CNTaV (space group R3m) by AM05 → volume 9.8 Å³ per atom
Ba<sub>2</sub>O<sub>6</sub>PbSn (space group P4/mmm) by MACE-MPA-0 (machine-learned potential) → volume 15.6 Å³ per atom
KLiNb<sub>2</sub>O<sub>6</sub> (space group C2) by PBEsol → volume 13.8 Å³ per atom
TaWMo (space group Fmm2), +1.6% biaxial strain in the (001) plane by EAM (force field) → volume 16.7 Å³ per atom
CoGe<sub>4</sub>Pd<sub>2</sub>Pt (space group Pm) by PBEsol → volume 15.1 Å³ per atom
Co<sub>7</sub>Mo<sub>6</sub> μ phase by EAM (force field) → volume 13.6 Å³ per atom; vs experiment: volume 12.90 Å³/atom (diffraction)
SiTi (space group Cmmm) by SevenNet-l3i5 (machine-learned potential) → volume 14.7 Å³ per atom
Li<sub>2</sub>MoO<sub>6</sub>Zr (space group R3) by MACE-MPA-0 (machine-learned potential) → volume 11.3 Å³ per atom
wurtzite GaSb (space group P6<sub>3</sub>mc) by PBE → volume 29.9 Å³ per atom
MoN<sub>2</sub>W (space group P6<sub>3</sub>/mmc), ε<sub>biax</sub> = -0.75% in the (0001) plane by PBE → volume 10.1 Å³ per atom
As<sub>4</sub>Cu<sub>3</sub>Mg<sub>3</sub> (space group P-43m) by PBEsol → volume 19.5 Å³ per atom
AgIn<sub>4</sub> (space group I4/mmm) by r2SCAN → volume 23.9 Å³ per atom
N<sub>3</sub>NbV<sub>2</sub> (space group P-6) by PBEsol → volume 9.9 Å³ per atom
LuO<sub>4</sub>Ta (space group Imm2) by r2SCAN → volume 12.9 Å³ per atom; vs experiment: LuO4Ta (P2/c): volume 11.92 Å³/atom (diffraction)
Al<sub>3</sub>CoNi<sub>2</sub> (space group P2/m) by PET-OMat-S (machine-learned potential) → volume 11.9 Å³ per atom
BN<sub>2</sub>Sc (space group P3m1) by rev-vdW-DF2 → volume 9.3 Å³ per atom